Computed values

At the PBEsol+DMFT level, Co2MnZn [Fm-3m] shows a calculated band gap of 0.00 eV.

According to DFT-PBEsol, the (11-20) surface of CaLaPd4Ga2 [P-6m2] (10.9 Å film) has a calculated band gap of 0.00 eV.

According to DFT-PBEsol, an AsGaIn2Sb2(100) slab [I-4m2] (6.6 Å thick) has a calculated band gap of 0.00 eV.

At the DFT-PBEsol level, a Cl4Cs2Yb(100) slab [I4/mmm] (5.3 Å thick) shows a calculated band gap of 0.62 eV.

According to DFT-HSE06, Ag4SiSe4 [Cm] has a calculated band gap of 0.96 eV.

According to DFT-HSE06, OTi3Zn2 [P4132] has a calculated band gap of 0.00 eV.

According to SCAN+rVV10, magnesium boron nitride (Mg3BN3) [P4/mmm] has a calculated band gap of 0.63 eV.

At the DFT-HSE06 level, a Br3INa(001) slab [P-1] (16.1 Å thick) shows a calculated band gap of 2.67 eV.

According to DFT-PBEsol, a slab cut parallel to the (010) plane of chromia (Cr2O3) (approx. thickness 8 Å, V instead of the outermost Cr) has a calculated band gap of 0.00 eV.

According to DFT-HSE06, a slab cut parallel to the (10-10) plane of Pt3Sr2Zn6 (≈13-Å-thick layer, indices in the ordered crystal's lattice basis) has a calculated band gap of 0.00 eV.

According to SCAN, Bi2O2Sr5 [P4/mmm] has a calculated band gap of 0.79 eV.

At the DFT-HSE06 level, a (101) film of Sr3Co2O4Cl2 (about 8 Å thick) (remark: doubtful) shows a calculated band gap of 2.07 eV.

At the HSEsol level, the (010) surface of Sr4Ca3Zn2 [C2/m] (6.3 Å film) shows a calculated band gap of 0.00 eV.

According to rev-vdW-DF2, the (11-20) surface of B2PSb [R3m] (5.2 Å film) has a calculated band gap of 0.00 eV.

According to vdW-DF2, CeFeGe3 [Fmm2] has a calculated band gap of 0.00 eV. When CeFeGe3 (I4mm) is measured, the band gap is 0 eV (a metal, no gap).

At the DFT-HSE06 level, an Al3CoRhRu(11-20) slab [P3m1] (4.1 Å thick) shows a calculated band gap of 0.00 eV.